Calculated properties

According to WC, orthorhombic Cu2SiS3 (Imm2) has a volume of 17 Å³ per atom.
At the DFT-PBEsol level, orthorhombic LuIrCoIn (Imm2) shows a volume of 16 Å³ per atom.
At the MACE-MPA-0 (machine-learned potential) level, trigonal ordered Pb2HgSe2.5Te0.5 (P-3m1) shows a volume of 29 Å³ per atom.
At the OFR2 level, tetragonal Hf2TiN3 (I4/mmm) shows a volume of 11 Å³ per atom.
According to vdW-DF3-opt1, tetragonal CoPb2 (I4/mcm) has a volume of 21 Å³ per atom.
According to r2SCAN+D3(BJ)-ATM, rhombohedral Sb (R-3m) (-0.5% biaxial strain in the (11-20) plane) has a volume of 31 Å³ per atom. Experiment gives unstrained Sb (R-3m) a volume of 29.96 Å³/atom (4 K, diffraction).
According to GFN1-xTB (tight binding), alpha-Sn (-1% biaxial strain in the (110) plane) has a volume of 34 Å³ per atom. In experiments on unstrained Sn (Fd-3m), the volume is 34.19 Å³/atom (diffraction).
At the DFT-HSE06 level, tetragonal Cs2MoF5 (P4/mmm) (+1.5% biaxial strain in the (001) plane) (remark: not the ground state) shows a volume of 24 Å³ per atom.